[DFT (r2SCAN)] (111) Nb₃B₃C surface (space group Cmcm, no. 63): work function = 4.06 eV
[r2SCAN+rVV10] K₂BeH₄ (space group P2₁/m, no. 11): magnetic moment = 0.00 μB per atom
[DFT (r2SCAN)] RbAcMo₂O₈ (space group I4̄m2, no. 119): density = 4.77 g/cm³, energy above competing phases = 53 meV/atom, cohesive energy = 5.77 eV/atom
[VASP (PBEsol with hybrid band edges)] crystal of ZnSe grown at anion share 1 and a temperature of 720 °C, with sodium doping of 10^17.05 per cm³: acceptor level = 0.0820 eV, log10 of the compensating charge per cm³ = 16.64
[VASP (PBEsol with hybrid band edges)] sample of GaSb with 10^19.65 Zn and 10^17.85 Te dopant atoms per cubic centimeter that was grown at 525 °C (anion share 1, hydrogen pressure 10^−1 bar) before annealing at 400 °C (remark: in holes, at the solubility limit): log10 of the doping limit per cm³ = 20.34
[vdW-DF3-opt2] ThTa2O4N2 (space group C2/m): magnetic moment = 0.00 μB per atom
[DFT (r2SCAN)] Pa₂NiIn₄Bi₂ (space group I4/mmm, no. 139): energy above competing phases = 52 meV/atom
[DFT (PBE)] CaTaN₂ (space group R3̄m, no. 166): magnetic moment = 0.00 μB per atom
[r2SCAN+rVV10] Bi₂Zr₂S₇ (space group R3̄m, no. 166): magnetic moment = 0.00 μB per atom
[r2SCAN+rVV10] ThGeI₆ (space group P3̄1c, no. 163): formation energy = -0.98 eV per atom
[DFT (r2SCAN)] ZnBe2O3 (space group Imm2): density = 4.43 g/cm³, energy above competing phases = 58 meV/atom, cohesive energy = 5.40 eV/atom
[DFT (PBE)] LaNi2As2 (space group P4/nmm), (101) surface, no spin: surface energy = 1.02 J/m²
[DFT (r2SCAN)] ZrTi₂Ge (space group Cmcm, no. 63): density = 5.97 g/cm³, energy above competing phases = 3 meV/atom, cohesive energy = 5.35 eV/atom, states at Fermi level = 0.69 per eV per atom
[DFT (r2SCAN)] Ru2GaGe (space group P4/mmm): volume = 13.5 Å³ per atom
[DFT (r2SCAN)] VCrSi₄ (space group P6₄22, no. 181): density = 4.93 g/cm³, energy above competing phases = 20 meV/atom, cohesive energy = 4.82 eV/atom, states at Fermi level = 0.30 per eV per atom
[HSE (33% exact exchange)] SnSe-based alloy (SnS fraction: 40%, dopant: Na, doping level: 10^20.3/cm³, growth temp.: 600 °C, anion share: 0.9): acceptor level = 0.00236 eV
[DFT (r2SCAN)] GdPt₇Pb₂ (space group I4/mmm, no. 139): density = 17.28 g/cm³, energy above competing phases = 80 meV/atom, cohesive energy = 5.43 eV/atom, states at Fermi level = 0.60 per eV per atom
[DFT (r2SCAN)] Pt₃Ga₂Al₂ (space group R3̄m, no. 166): volume = 15.7 Å³ per atom
[DFT (r2SCAN)] monoclinic thorium dicarbide: volume = 15.7 Å³ per atom; vs expt.: volume = 14.69 Å³/atom (diffraction)
[DFT (r2SCAN)] FeSi-type osmium monosilicide: formation energy = -0.38 eV per atom; vs expt.: formation enthalpy = -65.2 kJ/mol (298 K)
[DFT (r2SCAN)] BeZnAl₆As₈ (space group F4̄3m, no. 216): computed band gap = 0.00 eV
[DFT (r2SCAN)] H|Ge2|Br at +0.18% strain with 20.4×10¹² electrons per cm²: Stark shift of the gap = -47 meV, gate voltage = 2.76 V, capacitance-equivalent thickness = 1.89 nm
[DFT (r2SCAN)] K₃Na₃La₄O₉ (space group R3m, no. 160): magnetic moment = 0.00 μB per atom
[BEEF-vdW] NiBe4Al (space group F-43m): formation energy = -0.29 eV per atom